Computed values

LDA (VWN) gives a two-dimensional crystal of ZrTe2 (P-3m1) (1L nanosheet) a DOS near E_F (about ±0.2 eV) of 0.350 states/eV per atom.
GGA-PBEsol gives the (110) facet of CuAu-type NaBi (slab thickness = 12.2 Å) (remark: doubtful: it includes the strain energy of another functional's geometry) a surface energy per unit area of 0.40 J m⁻².
GGA-PBEsol gives a neutral Ge-site vacancy (VGe) in ordered Sn0.5Ge0.5O2 (Pmn2_1) (calculated in a cell of 24 atoms) an average outward relaxation of the first-neighbor shell around the defect of 0.123 Å and a maximum host-atom displacement of 0.315 Å.
HSE06@PBE gives the (010) surface of Ga2AlAs3 (Cm) (12.1 Å film) an ionisation energy of 5.39 eV.
GGA-PBE gives a neutral Ti interstitial (Ti_i) in Ti3MoN2 (Imm2) (biaxial ε_∥ = -3% on (001) ≡ {001}_tet, 30 atoms/cell, μ_i from the pure elements) a formation energy of 2.97 eV.
DFT-LDA gives the (110) facet of Na2LiGaAs2 (Cmce) (slab thickness = 13.9 Å) an ionisation energy of 4.13 eV.
r²SCAN predicts that the (010) facet of nisbite (NiSb2) (slab thickness = 6.3 Å) has a surface energy per unit area of 0.92 J m⁻².
GGA-PBE predicts that the (0001) surface of Ni2O3 (R-3c) (8.8 Å film) has a highest spin magnetic moment among all atomic sites of 1.236 Bohr magnetons.
GGA-PBEsol gives the (100) facet of InGa2Sb3 (Imm2) (slab thickness = 4.4 Å) a surface energy per unit area of 0.43 J m⁻².
PBE0 gives a neutral Sb-site vacancy (VSb) (site 2 of 2) in CsSb2S4 (P-1) (calculated in a cell of 28 atoms) (remark: doubtful) a calculated maximum bandgap in the neighbourhood of the Fermi energy of 1.472 eV. When undoped CsSb2S4 (P-1) is measured, the band gap is 2.05 eV (experimental gap quoted from McCarthy and Kanatzidis).
optB88-vdW gives a film, in (110) orientation, of CuZnO2 (t_film ≈ 8 Å, surface ∥ parent {110}_tet, Pb replacing the outermost Cu) (remark: doubtful: the run may have ended in a false, metastable or unconverged electronic or spin state) a highest spin magnetic moment among all atomic sites of 0.001 Bohr magnetons.
GGA-PBEsol predicts that Si2GeSn (R3m) has a ΔH_f of 0.10 eV per atom.
revPBE gives Hf3CN2 (Immm) a DOS near E_F (about ±0.2 eV) of 0.258 states/eV per atom.
HSE predicts that the (11-20) surface of wurtzite GaAs (P63mc) (8.0 Å film) has a calculated minimum direct energy gap of 2.305 eV. When bulk GaAs (ZnS type, F-43m) is measured, the band gap is 1.35 eV (298 K).
PBE+D3(BJ) gives a two-dimensional crystal of MoSSe (Pm) (1L nanosheet) (remark: doubtful) an ionisation energy of 6.01 eV.
GGA-PBE gives O substituting for N in a sheet of Y2BNBr2 (1 in 4) a lattice parameter a of 3.859 Å, a b of 7.024 Å, a separation of the outermost nuclei along the surface normal of 6.846 Å, an average distance from the dopant site to its nearest neighbor of 1.449 Å and a ΔA_atom/A_atom of -0.558 %.
GGA-PBE predicts that the (10-10) surface of ZrN (P63/mmc) (8.2 Å film) has a DOS near E_F (about ±0.2 eV) of 0.380 states/eV per atom.
HSE06@PBE gives a two-dimensional crystal of ordered In0.75Ga0.25Te0.25Se0.75 (Cm) (1L nanosheet) a calculated minimum direct energy gap of 2.392 eV.
GGA-PBEsol gives Al3BAs4 (P-43m) an enthalpy of mixing ΔH_mix from the F-43m end members BAs and AlAs of 132.8 meV per atom.
GGA-PBE gives the (010) surface of IrPtGe2 (Pmc21) (12.6 Å film) a DOS near E_F (about ±0.2 eV) of 0.233 states/eV per atom.
GGA-PBEsol predicts that Rb2CaSnCl5Br (Amm2) has a ΔH_f of -1.81 eV per atom.
PBE+D3(BJ) predicts that S-site N (NS) (next to 3 W) in ordered W0.5Mo0.5SSe (P3m1) (substitution level 1/8) has a lattice parameter a of 3.204 Å, a lattice parameter c of 12.34 Å, an average distance from the impurity site to the 3 nearest atoms of 2.012 Å and a per-atom volume change ΔV/V_0 of -1.175 %.
r²SCAN predicts that a neutral P-site vacancy (VP) in LaZnPO (Pmmn) (+0.5% biaxial epitaxial strain on (100) (ordered-phase indexing), 32-atom simulation cell, elemental phases as reference) (remark: doubtful: it includes the strain energy of another functional's geometry) has a formation energy of 2.73 eV.
SevenNet-l3i5 (machine-learned potential) predicts that TiVW2O10 (Pmm2) (remark: doubtful: the cell and its end members may not have kept one structure) has an enthalpy of mixing ΔH_mix from the Pmm2 end members TiWO5 and VWO5 of -3.778 meV per atom.